We ran DFT-r2SCAN on AgInSnO4 (space group I-4) and found that its effective mass of electrons is 0.26 m₀.

We ran DFT-r2SCAN on SrSnF$_6$ (space group Fm$\bar{3}$m, #225) and found that its theoretical energy band gap is 6.70 eV.

When Pb$_4$Mg$_2$S$_3$Se$_3$ (space group C2/m, #12) is calculated with DFT-r2SCAN, the minimum optical phonon frequency ω$_{min}$ at the Γ point (imaginary modes negative) is -86.18 cm-1.

We ran DFT-r2SCAN on Ca$_3$Ag$_2$Ge (space group P4/mmm, #123) and found that its volume per atom is 24.5 Å^3/atom.

When CdPtSn$_2$O$_6$ (space group Cmmm, #65) (under uniaxial strain of -1.5% in the [001] direction) is calculated with DFT-r2SCAN, the lattice parameter a is 7.516 Å, the b is 10.39 Å, the unit-cell edge length c is 3.198 Å, the volumetric mass density is 8.519 g/cm3, the average nearest-neighbor distance is 2.066 Å and the shortest O nearest-neighbour distance is 2.003 Å.

When MoSTe (space group Cm) (+1.5% uniaxial strain along [010]) is calculated with rVV10, the theoretical energy band gap is 0.66 eV.

We ran HSE12s on TaW$_2$Ti (space group Pm, #6) and found that its volume per atom is 16.4 Å^3/atom.

We ran PET-OMAD-S (machine-learned potential) on CsCl-type CsI (space group Pm-3m) (at 0.5 GPa) and found that its Voigt–Reuss–Hill shear modulus is 9.03 GPa, its aggregate Young's modulus Y (VRH) is 22.61 GPa, its stiffness matrix element C11 is 27.93 GPa, its stiffness matrix element C12 is 8.80 GPa, its stiffness matrix element C44 is 8.69 GPa and its Poisson's ratio ν$_H$ in the Hill approximation is 0.252. As measured, CsI (CsCl structure, Pm-3m) at ambient pressure has a C12 of 6.6 GPa (298 K, adiabatic). As measured, CsI (CsCl type, Pm-3m) at ambient pressure has a shear modulus of 7.28 GPa (295 K, Hill average of measured single-crystal constants, ultrasonic pulse), a C44 of 6.29 GPa (single crystal, 298 K, adiabatic) and a Poisson's ratio of 0.26. As measured, CsI (Pm-3m) at ambient pressure has a Young's modulus of 18 GPa and a C11 of 24.52 GPa (single crystal, 300 K).

When AgPbBi (space group C2/m, #12) is calculated with DFT-HSE06 (remark: doubtful: the cells may differ in a second way, such as a distortion that only some of them made, so their differences needn't come from the stated change), the density of states within about 0.2 eV of the Fermi energy is 0.287 states/eV per atom.

We ran DFT-r2SCAN on strontium metaplumbate (space group R$\bar{3}$, #148) (remark: without LO-TO splitting) and found that its highest phonon wavenumber at q = 0 (without LO–TO splitting) is 545 cm-1.

When monoclinic copper germanium sulphide (under uniaxial strain of -0.8% in the [001] direction) is calculated with r2SCAN+D3(BJ), the volume per atom is 17.9 Å^3/atom.

When Zr$_2$PdSi$_2$ (space group Immm, #71) is calculated with DFT-PBEsol, the B$_0$ is 165 GPa.

We ran rev-vdW-DF2 on TlAlPAs (space group R3m, #160) and found that its minimum optical phonon frequency ω$_{min}$ at the Γ point (imaginary modes negative) is 27.39 cm-1.

We ran LAK on MgAlIn2 (space group I-4m2) (-3% biaxial strain in the (001) plane) (remark: doubtful) and found that its energy difference ΔE with respect to the unstrained lattice is 7.867 meV/atom.

When RuAl$_2$ (space group I4/mmm, #139) (under uniaxial strain of -0.75% in the [110] direction) is calculated with MACE-MPA-0 (machine-learned potential), the volume per atom is 13.7 Å^3/atom.

We ran DFT-r2SCAN on RbLiZnTe$_2$ (space group P3m1, #156) (remark: doubtful) and found that its average high-frequency dielectric constant is 5.425 and its directionally averaged long-wavelength refractive index is 2.329.

We ran DFT-r2SCAN on MgPb2Zn2Se5 (space group I-4m2) and found that its formation enthalpy is -0.75 eV per atom.

We ran DFT (LDA) on V$_2$Ru$_3$ (space group I4/mmm, #139) and found that its volume per atom is 13.2 Å^3/atom.

When Ga$_4$Al$_2$AsSb$_5$ (space group P3m1, #156) is calculated with r2SCAN+rVV10+SOC, the formation enthalpy is -0.23 eV per atom.

We ran DFT-HSE06 on TiMo$_2$Si$_2$C$_5$ (space group R3m, #160) ((0001) plane strained biaxially by +2%, remaining dimensions unchanged) and found that its density of states within about 0.2 eV of the Fermi energy is 0.330 states/eV per atom, its energy difference ΔE with respect to the unstrained lattice is 14.24 meV/atom and its average in-plane stress (σ$_{xx}$ + σ$_{yy}$)/2 (tensile > 0) is 9.414 GPa.

When In2S (space group P-3m1) is calculated with DFT-HSE06 (remark: doubtful: it includes the strain energy of another functional's geometry), the formation enthalpy is -0.28 eV per atom.

When PtSe (space group P42/mmc) is calculated with DFT (LDA), the density of states within about 0.4 eV of the Fermi energy is 0.243 states/eV per atom.

We ran PET-OMat-S (machine-learned potential) on C2GeSi7 (space group Imm2) (remark: without LO-TO splitting) and found that its highest phonon wavenumber at q = 0 (without LO–TO splitting) is 618 cm-1.

When CoInSb (space group F$\bar{4}$3m, #216) is calculated with HISS, the density of states within about 0.2 eV of the Fermi energy is 0.394 states/eV per atom and the mean carrier speed at the Fermi energy is 7.969 10⁵ m/s.